Calculated properties

MnCo₃ (P2/m, #10) was studied in WC (remark: doubtful: it includes the strain energy of another functional's geometry), where its formation energy equals 0.1 eV/atom.
Within optB88-vdW, Mo₄S₃Se₄Te (P3m1, #156) is found to have a formation energy of -0.7 eV/atom.
Within PBE+D4, AgBiO₂ (P4mm, #99) is found to have a formation energy of -0.6 eV/atom.
As measured, In2O3 (Ia-3) has a formation enthalpy of -930.9 kJ/mol, or -1.93 eV/atom (298 K). Within PBEsol, In₂O₃ (C2/m, #12) is found to have a formation energy of -1.5 eV/atom.
Within r2SCAN, CoPtPdAg (Pmmm, #47) (remark: doubtful: it includes the strain energy of another functional's geometry) is found to have a formation energy of 0.0 eV/atom.
A sheet of BiSb3S6 was studied in optB88-vdW, where its formation energy equals -0.3 eV/atom.
InSn₃ (Fm-3m, #225) was studied in PBEsol, where its formation energy equals 0.0 eV/atom.
Within PBE, Sr₂HfSnO₆ (P4/mmm, #123) (remark: doubtful: it includes the strain energy of another functional's geometry) is found to have a formation energy of -2.9 eV/atom.
HfTeF₂ (P4/mmm, #123) was studied in TPSS, where its formation energy equals -2.5 eV/atom.
ScMn₂AlAs (I4mm, #107) was studied in PBEsol, where its formation energy equals -0.4 eV/atom.
NaInI2O6 (Pc) was studied in PBE+rVV10L (remark: doubtful: it includes the strain energy of another functional's geometry), where its formation energy equals -0.7 eV/atom.
ordered SnSe₀.₅Te₁.₅ (P3m1, #156) was studied in optB88-vdW, where its formation energy equals -0.1 eV/atom.
Within PBEsol, La₂LuYO₆ (Pm, #6) is found to have a formation energy of -3.5 eV/atom.
As measured, ThCo5 (P6/mmm) has a formation enthalpy of -102 kJ/mol (high-temperature direct synthesis calorimetry). Within PBEsol, CaCu5-type ThCo₅ is found to have a formation energy of -0.1 eV/atom.
Within PBE, LaFe₄C₄ (P4₂/nmc, #137) is found to have a formation energy of 0.2 eV/atom.
InAlAsSb (P3m1) was studied in PBEsol, where its formation energy equals -0.2 eV/atom.
Within r²SCAN+rVV10, NbWS4 (P-6m2) is found to have a formation energy of -1.1 eV/atom.
Measurements on Ga2Se3 (cubic, F-43m) find a formation enthalpy of -0.8474 eV/atom (298 K). Within PBEsol, Ga₂Se₃ (R-3c, #167) is found to have a formation energy of -0.4 eV/atom.
V₆FeNi (Pm-3, #200) was studied in r2SCAN (remark: doubtful: it includes the strain energy of another functional's geometry), where its formation energy equals -0.1 eV/atom.
InAlO₃ (R3c, #161) was studied in MACE-MPA-0 (machine-learned potential), where its formation energy equals -2.4 eV/atom.
Mg14MoGa (Amm2) was studied in r2SCAN (remark: doubtful: it includes the strain energy of another functional's geometry), where its formation energy equals 0.1 eV/atom.
In experiments on BN (F-43m), the formation enthalpy is -266.8 kJ/mol (cubic (c-BN), 298 K, fluorine combustion calorimetry). Within LDA, cubic BN is found to have a formation energy of -1.6 eV/atom.
Within PET-OMAD-S (machine-learned potential), SrAg₂Al₂ (I4/mmm, #139) is found to have a formation energy of -0.2 eV/atom.
CuLaTe₂ (R-3m, #166) was studied in PBEsol, where its formation energy equals -0.7 eV/atom.